When cubic ZrCd6 in Fm-3m is calculated with DFT-PBEsol, the volume is 23.1 Å³/atom.
We ran DFT-PBEsol on PdAgAuSe in Amm2 (1 + 1 superlattice) and found that its volume is 17.5 Å³/atom.
When orthorhombic Ba2CuO3 in Immm is calculated with MACE-MPA-0 (machine-learned potential), the volume is 17.5 Å³/atom.
When monoclinic Mo2RuPtSi2 in P21/c (2 + 2 superlattice) is calculated with DFT-HSE06, the volume is 14.0 Å³/atom.
We ran DFT-r2SCAN on tetragonal TiRhCu2Ni2 in P-4m2 (2 + 2 superlattice) and found that its volume is 12.1 Å³/atom.
We ran DFT-HSE06 on TiAg in Pmma and found that its volume is 17.4 Å³/atom. As measured, TiAg (P4/mmm) has a volume of 17.17 Å³/atom (diffraction).
We ran r²SCAN+D3(BJ) on hexagonal BiSeCl in P63mc and found that its volume is 29.7 Å³/atom.
We ran DFT-PBEsol on trigonal Sr2MnZnO2Se2 in P3m1 and found that its volume is 20.6 Å³/atom.
We ran EAM (force field) on tetragonal FePd2Ag in P4/mmm and found that its volume is 14.5 Å³/atom.
When hexagonal PdNi3 in P63/mmc is calculated with EAM (force field), the volume is 12.1 Å³/atom.
We ran DFT-PBEsol on LaAuInGa2 in Imm2 and found that its volume is 21.6 Å³/atom.
When triclinic ordered CuIn0.5Al0.5SSe in P1 is calculated with DFT-r2SCAN, the volume is 21.3 Å³/atom.
When orthorhombic TiNiPt2AlGa in Pmm2 (2 + 2 superlattice) is calculated with DFT-r2SCAN, the volume is 14.2 Å³/atom.
When CsBaSb in P4/nmm is calculated with DFT-HSE06, the volume is 53.5 Å³/atom.
We ran DFT-r2SCAN on Mo6AlPt in Pm-3 (1 + 1 superlattice) and found that its volume is 15.4 Å³/atom.
We ran DFT-PBEsol on tetragonal MnFeNi4Ga2 in P4/mmm and found that its volume is 11.4 Å³/atom.
When tetragonal TaNi3Al2 in P4/mmm is calculated with DFT-PBEsol, the volume is 12.4 Å³/atom.
We ran MACE-MPA-0 (machine-learned potential) on KAuAl2O4 in P-3m1 (2 + 2 superlattice) and found that its volume is 11.5 Å³/atom.
When Sr3Ca3SeTeS4 in P1 (1 + 1 superlattice) is calculated with DFT-HSE06, the volume is 27.4 Å³/atom.
When wurtzite MgS in P63mc is calculated with DFT-PBEsol, the volume is 22.5 Å³/atom. As measured, MgS (Fm-3m) has a volume of 17.61 Å³/atom (diffraction).
When La2Ir3NiAs2P2 in P2 (2 + 2 superlattice) is calculated with DFT-r2SCAN, the volume is 17.8 Å³/atom.
When trigonal Sc2CuAl3 in P3m1 is calculated with OFR2, the volume is 17.5 Å³/atom.
When Ti6TlInN2 in P4/mmm (2 + 2 superlattice) is calculated with DFT-r2SCAN, the volume is 14.7 Å³/atom.
We ran PET-OMat-S (machine-learned potential) on trigonal LaScAg2Cd2P4 in P3m1 (1 + 1 superlattice) and found that its volume is 21.1 Å³/atom.
When FeRuAlP in Pmm2 (2 + 2 superlattice) is calculated with DFT-PBEsol, the volume is 12.9 Å³/atom.
We ran DFT-PBEsol on PdNi2 in P-3m1 and found that its volume is 12.0 Å³/atom.
We ran PET-MAD-S 1.6 (machine-learned potential) on cubic Y3ZnN in Pm-3m and found that its volume is 21.7 Å³/atom.
We ran DFT-r2SCAN on ScSbIn2O6 in R3 (2 + 2 superlattice) and found that its volume is 13.1 Å³/atom.
When cubic ordered Ni3Si0.5Ge0.5 in Fm-3m (1 + 1 superlattice) is calculated with DFT-PBEsol, the volume is 10.7 Å³/atom.
We ran SevenNet-l3i5 (machine-learned potential) on orthorhombic LaDyCo4B2C2 in Amm2 (1 + 1 superlattice) (remark: not the ground state) and found that its volume is 12.3 Å³/atom.
When tetragonal ordered ZnSe0.5S0.5 in P4/nmm (2 + 2 superlattice) is calculated with DFT-PBEsol, the volume is 17.1 Å³/atom.
We ran DFT-PBEsol on rhombohedral Hf2GaB in R3m and found that its volume is 17.1 Å³/atom.